Computed values

LaCoGe (I4_1md) by r2SCAN+rVV10 → density of states within about 0.2 eV of the Fermi level 0.716 states/eV per atom
KHCl2 (R-3m) by BEEF-vdW → lowest optical phonon at the zone centre (negative if imaginary) -43.09 cm⁻¹
Mn2Co5Pt (P4mm), under biaxial strain of +1% in the (110) plane by GGA-PBEsol → strain normal to the (110) plane -0.864 %
S (P2_1/c), under uniaxial strain of -2.4% in the [001] direction by HSE06+D3 → lattice constant a 10.78 Å, lattice constant b 7.476 Å, lattice constant c 15.88 Å, density 1.928 g/cm³, mean distance to the nearest neighbour 2.034 Å, shortest distance from S to its first shell of neighbours 2.031 Å [observed: unstrained S (orthorhombic, Fddd): density = 2.1 g/cm³]
Y2AuCd (Fm-3m) by GGA-PBEsol → volume 23.6 Å³/atom
ordered NbW0.5Mo0.5 (Fm-3m) by BLYP → bulk modulus 210 GPa
BaAuZn2Pb (I4mm) by HSE06 → density of states within about 0.2 eV of the Fermi level 0.333 states/eV per atom, shear modulus (Hill average) 21.85 GPa, Young's modulus (Hill average) 57.20 GPa, elastic constant C11 96.21 GPa, elastic constant C12 10.73 GPa, elastic constant C13 41.47 GPa
Hf2Pd3Au4 (C2/m), under uniaxial strain of +2.4% in the [010] direction by GGA-PBEsol → density of states within about 0.2 eV of the Fermi level 0.332 states/eV per atom, energy relative to the unstrained cell 3.389 meV/atom, uniaxial stress, positive in tension 2.712 GPa
VNb2S3Se3 (P3m1) by r2SCAN+D3(BJ) → density 5.255 g/cm³, mean distance to the nearest neighbour 2.477 Å, lattice constant a 3.402 Å, lattice constant c 17.97 Å, mean distance from the V site to its 6 nearest neighbours 2.439 Å
PbHgZn2Te2Se2 (P1) by MACE-MPA-0 (machine-learned potential) → volume 31.5 Å³/atom
Ca4HgSn2 (R-3m) by r²SCAN → formation energy -0.74 eV/atom
AgCd2InSe4 (Cm) by r²SCAN → volume 28.5 Å³/atom
TiWCo3 (Cc) by GGA-PBEsol → volume 12.2 Å³/atom
ordered ZrS1.5Se0.5 (Cm) by r2SCAN+D3(BJ) → density of states within about 0.2 eV of the Fermi level 0.209 states/eV per atom
IrF4 (Fdd2), under biaxial strain of -0.5% in the (100) plane by r²SCAN → lattice constant a 9.293 Å, lattice constant b 9.684 Å, lattice constant c 5.638 Å, density 7.023 g/cm³, mean distance to the nearest neighbour 1.926 Å, shortest distance from Ir to its first shell of neighbours 1.873 Å [observed: IrF4 (Fdd2): a = 9.25 Å (296 K, X-ray powder diffraction, on the paper's own axes)]
Nb2Mn3Al (P4/mmm) by r2SCAN-L → density of states within about 0.2 eV of the Fermi level 0.906 states/eV per atom, spin polarisation near the Fermi level 10.80 %, largest spin moment on one atom 2.454 μB
C4HN5 (P2_1/c) by r2SCAN+D3(BJ) → volume 12.3 Å³/atom [observed: volume = 12.52 Å³/atom (110 K, diffraction)]
CuCrTe2 (Cm) by MACE-MPA-0 (machine-learned potential) (remark: not the ground state) → elastic Debye temperature 221.6 K
L12 Sc3In by vdW-DF2 → volume 24.0 Å³/atom [observed: Sc3In (P63/mmc): volume = 23.13 Å³/atom (diffraction)]
Si2H7NS (Cc) by r2SCAN+rVV10+SOC (remark: doubtful) → hole mass (harmonic mean over directions) 1.782 m_e
MgTiF6 (R-3) by r²SCAN → formation energy -3.77 eV/atom
BaRu2AsP (I4mm) by GGA-PBEsol → elastic constant C33 95.93 GPa, elastic constant C44 38.28 GPa, Poisson's ratio (Hill average) 0.269, longitudinal speed of sound in a polycrystal 4.639 km/s, transverse speed of sound in a polycrystal 2.610 km/s, elastic Debye temperature 318.7 K
Cd2TeCl2 (P-3m1) by r2SCAN+D3(BJ) → elastic constant C33 32.99 GPa, elastic constant C44 13.60 GPa, Poisson's ratio (Hill average) 0.283, longitudinal speed of sound in a polycrystal 3.149 km/s, transverse speed of sound in a polycrystal 1.731 km/s, elastic Debye temperature 193.7 K
Al2Si2P3Br3, two-dimensional structure by HSE06 (remark: doubtful) → ionization potential 6.64 eV